Calculated properties

## SrZrWN₃ (P3m1, #156), wavelength: 633, thickness: 10
PBEsol, from the optical spectrum results
plasma energy of the free electrons: 3.83 eV

## NaCuZrS₃ (Cmcm, #63)
HSE06 hybrid DFT results
computed least direct gap: 1.43 eV
observed: band gap = 1.4 eV (powder, diffuse reflectance)

## LiZn₂InS₄ (I-42m, #121)
HSE06 hybrid DFT results
formation energy: -1.02 eV per atom

## CCTO (CaCu₃Ti₄O₁₂)
r2SCAN+U results
volume: 10.1 Å³ per atom
observed: volume = 10.15 Å³/atom (diffraction)